Simulation summary

compound; space group; case; theory; K_0 [GPa]; lab value
pyrite-type ruthenium disulphide; -; -; DFT (r2SCAN); 183; -
cubic Nb3Cr3N; #227; -; DFT (r2SCAN); 214; -
Na2BaSi2O6; P21; -; DFT (r2SCAN); 62; -
tetragonal K2HgSnSe4; #121; -; DFT (r2SCAN); 23; -
orthorhombic LiNi2GaO4; #65; -; r2SCAN+U; 179; -
fayalite (ferrous orthosilicate); -; -; r2SCAN+U; 138; bulk modulus = 138 GPa
monoclinic ordered CuGaSe1.5S0.5; #5; -; DFT (r2SCAN); 73; -
SrAl2As2O7; R-3; -; DFT (r2SCAN); 73; -
rhombohedral Sr2NiZn; #160; -; r2SCAN+rVV10; 26; -
chalcopyrite copper gallium selenide; #122; -; r2SCAN+rVV10; 73; bulk modulus = 71 GPa (chalcopyrite)
tetragonal Li2BeGeS4; #121; -; DFT (r2SCAN); 55; -
orthorhombic TaVSi; #69; no spin; DFT (r2SCAN); 209; -
monoclinic SrAlSiN3; #4; -; r2SCAN+rVV10; 174; -
rhombohedral yttrium(III) oxide; #167; -; DFT (r2SCAN); 148; Y2O3 (C-type cubic bixbyite, Ia-3): bulk modulus = 147 GPa (powder, high-pressure XRD)
TaNiPt2; I4/mmm; -; DFT (r2SCAN); 276; -
ThCrB4; Pbam; -; DFT (r2SCAN); 214; -
Hf4CoAg; F-43m; -; DFT (r2SCAN); 134; -
orthorhombic distrontium silicide; #62; -; DFT (r2SCAN); 31; -
cubic Pt2Sc2O7; #227; -; DFT (r2SCAN); 226; -
orthorhombic Ti2AlSi3; #38; -; DFT (r2SCAN); 133; -
monoclinic RhSbAs; #14; -; r2SCAN+rVV10; 136; -
hexagonal YGaO3; #185; -; DFT (r2SCAN); 174; -
K2TeS4; P1; -; r2SCAN+rVV10; 16; -
tetragonal Mn6FeZnN2; #123; -; DFT (r2SCAN); 137; -
HfSi; Cmcm; no spin; DFT (r2SCAN); 161; -
SrCuZn2Ge; I4mm; -; DFT (r2SCAN); 69; -
orthorhombic Mn6SiB2; #71; -; DFT (r2SCAN); 146; -
CaPb3Se4; Cmmm; -; r2SCAN+rVV10; 54; -
orthorhombic HfMoMn; #74; -; DFT (r2SCAN); 164; -
Ge2Te3; P-31m; -; r2SCAN+rVV10; 32; -
orthorhombic Ca2ZrO4; #55; -; r2SCAN+rVV10; 137; -
orthorhombic RhCu3H; #74; -; DFT (r2SCAN); 178; -